Calculated properties

LDA predicts that Mo4FeCoB4 in P4/m has a magnetic moment of 0.20 μB/atom.

PET-OMAD-S (machine-learned potential) gives WMoSi2C4 in P3m1 (biaxially strained by +1% in the (0001) plane) a volume of 11.6 Å³/atom.

r²SCAN gives Al2O3 in R3m (+1.5% biaxial strain in the (0001) plane, other dimensions held) an energy relative to the unstrained cell of 7.855 meV/atom and a mean in-plane stress, positive in tension of 8.969 GPa.

GGA-PBEsol predicts that lanthanum hexaboride (LaB6) in Pm-3m (using the EuB6 cell parameters) has a mean distance to the nearest neighbour of 1.845 Å and a mean distance from the La site to its 24 nearest neighbours of 3.032 Å.

r²SCAN gives ThPd in Pnma (biaxially strained by +0.5% in the (001) plane) a lattice constant a of 7.344 Å, a lattice constant b of 4.597 Å, a lattice constant c of 5.801 Å, a density of 11.48 g/cm³, a mean distance to the nearest neighbour of 2.983 Å and a shortest distance from Th to its first shell of neighbours of 3.010 Å. Experiment gives ThPd (Pnma) a = 7.249, b = 4.571, c = 5.856 Å (diffraction, on the paper's own axes).

EAM (force field) predicts that PtCu3Al8 in C222 (-0.75% biaxial strain in the (001) plane) has a volume of 16.0 Å³/atom.

PET-OMat-S (machine-learned potential) predicts that Ti8CN3 in P2/m (pressure: 12 GPa) has a volume of 11.9 Å³/atom.

GGA-PBE gives rutile (titanium dioxide) (under uniaxial strain of +2.4% in the [001] direction, other dimensions fixed) a lowest optical phonon at the zone centre (negative if imaginary) of -170.4 cm⁻¹, a mean electronic relative permittivity of 8.125 and a long-wavelength refractive index (mean over directions) of 2.850. As measured, unstrained TiO2 (rutile, P42/mnm) has an electronic permittivity of 7 and a refractive index of 2.58 (single crystal, at 633 nm).